Simulation summary

GGA-PBEsol run on ZnSnN₂ (R3m, no. 160) finished: atomic volume = 13.5 Å^3/atom
r²SCAN run on Ti₄Cu₃ (I4/mmm, no. 139) finished: atomic volume = 14.6 Å^3/atom
r2SCAN+D3(BJ) run on C₂₆H₁₀N₄ (P1̄, no. 2), at a pressure of 4 GPa finished: atomic volume = 9.0 Å^3/atom; vs lab value: C26H10N4 (P-1) at ambient pressure: volume 12.45 Å³/atom (100 K, diffraction)
r²SCAN run on ReSTe (F4̄3m, no. 216) finished: atomic volume = 21.7 Å^3/atom; vs lab value: volume 21.19 Å³/atom (diffraction)
r²SCAN run on CoPt₃ (I4/mmm, no. 139) finished: atomic volume = 14.5 Å^3/atom; vs lab value: CoPt3 (Pm-3m): volume 14.06 Å³/atom (diffraction)
rev-vdW-DF2 run on ordered Mo₀.₅W₀.₅S₁.₇₅Te₀.₂₅ (P3m1, no. 156), +0.8% [112̄0] uniaxial strain finished: atomic volume = 18.9 Å^3/atom
MACE-MPA-0 (machine-learned potential) run on Ti₅WIr₄ (P4/mmm, no. 123) finished: atomic volume = 15.2 Å^3/atom
rev-vdW-DF2 run on TeO₂ (P4₂/mbc, no. 135) finished: atomic volume = 15.9 Å^3/atom; vs lab value: TeO2 (P41212): volume 14.70 Å³/atom (diffraction)
r2SCAN+D3(BJ) run on SnMo₂Se₈ (P3̄m1, no. 164) finished: atomic volume = 28.2 Å^3/atom
r²SCAN run on Y4CSeS (Imma) finished: atomic volume = 23.8 Å^3/atom
PET-OMat-S (machine-learned potential) run on ordered Mg₀.₅Hg₀.₅S₀.₇₅Te₀.₂₅ (R3m, no. 160) finished: atomic volume = 27.6 Å^3/atom
HSE run on Mg2ZnCdSeTe3 (Pm) finished: atomic volume = 31.1 Å^3/atom